Compound & Symmetry & Case & Theory & Remark & Result & expt. \\
\hline
NiAg & Pmma & spins alternating (010) planes & DFT (LDA) & - & average DOS within approximately ±0.4 eV of the Fermi level 1.765 states/eV per atom; maximum local spin moment 0.000 μ_B & - \\
Ca3PbSe4 & No. 123 & - & DFT-r2SCAN & - & D_calc 4.908 g/cm³; mean nearest-neighbour distance 2.977 Å; lattice constant a 4.253 Å; length of lattice vector c 12.04 Å; average Pb-site bond length (6 nearest neighbors) 3.027 Å & - \\
HfSn2S6 & P-31m & - & r2SCAN+D3(BJ) & - & B0 35 GPa & - \\
Pd2TeSeS2 & No. 1 & (001) plane strained biaxially by -0.5% & DFT-r2SCAN & - & volume 23 Å³ per atom & - \\
CIF3 & Cmc21 & -1.5% biaxial strain in the (010) plane & HSEsol & - & calculated VBM–CBM gap 4.6 eV & - \\
Au3Cu & No. 59 & (001) plane strained biaxially by +1.6% & DFT-r2SCAN & - & calculated VBM–CBM gap 0.0 eV & unstrained Au3Cu (ordered L1_2, Pm-3m): band gap 0 eV (metallic, no gap) \\
WB2 & R-3m & - & HSE03 & - & volume 9 Å³ per atom & WB2 (P6/mmm): volume 8.03 Å³/atom (diffraction) \\
ZrMo5 & No. 65 & - & DFT-HSE06 & - & B0 241 GPa & - \\
Cu2SnSiP4 & No. 82 & - & MS0 & doubtful: it includes the strain energy of another functional's geometry & formation energy per atom 0.0 eV/atom & - \\
NiAgAs & No. 216 & - & DFT-PBEsol & - & volume 16 Å³ per atom & - \\
Sr2Ni3Ag4 & Fmmm & - & DFT-HSE06 & - & average DOS within approximately ±0.2 eV of the Fermi level 0.305 states/eV per atom & - \\
Pb3ZnSeTe3 & No. 156 & - & DFT-PBEsol & - & formation energy per atom -0.2 eV/atom & - \\
Sc4In3N7 & No. 139 & external pressure of 6 GPa & DFT-HSE06 & - & calculated minimum vertical band gap 1.643 eV; median of the optical transition energies 6.537 eV & - \\
PdCu4In3 & No. 156 & - & DFT-r2SCAN & - & formation energy per atom 0.2 eV/atom & - \\
CoTa & No. 221 & - & MS1 & not the ground state & net spin moment 0.9 μB per atom & - \\
Ge6SSe3Te2 & No. 156 & - & DFT-r2SCAN & - & lattice constant a 3.990 Å; length of lattice vector c 21.38 Å; D_calc 5.409 g/cm³; mean nearest-neighbour distance 2.673 Å & - \\
NbMo3Se2Te6 & No. 156 & - & DFT (LDA) & - & average DOS within approximately ±0.4 eV of the Fermi level 0.356 states/eV per atom & - \\
Ru3Cu2Si5 & No. 166 & - & PET-OMat-S (machine-learned potential) & without LO-TO splitting & highest-frequency Γ mode without LO–TO splitting 317 cm^-1 & - \\
Sr2IrGe & No. 160 & - & TM & - & average DOS within approximately ±0.2 eV of the Fermi level 0.908 states/eV per atom & - \\
BiO2 (bismuth dioxide) & No. 136 & starting from the rutile prototype & M06-SX & - & calculated VBM–CBM gap 0.0 eV & BiO2 (C2/c): optical gap 2.0 eV (at an unstated temperature) \\
Co3Pt2Si5 & P4/mmm & - & DFT-r2SCAN & - & D_calc 9.835 g/cm³; mean nearest-neighbour distance 2.459 Å; lattice constant a 2.875 Å; length of lattice vector c 14.45 Å; average Pt-site bond length (8 nearest neighbors) 2.645 Å & - \\
Ca2Ir4InSi3 & No. 115 & - & SevenNet-l3i5 (machine-learned potential) & - & volume 18 Å³ per atom & - \\
CuCoP2O7 & No. 5 & external pressure of 4 GPa & DFT-PBEsol & doubtful & net spin moment 0.4 μB per atom & - \\
Sr2Ag2ZrSe4S & No. 8 & - & DFT-HSE06 & - & volume 25 Å³ per atom & - \\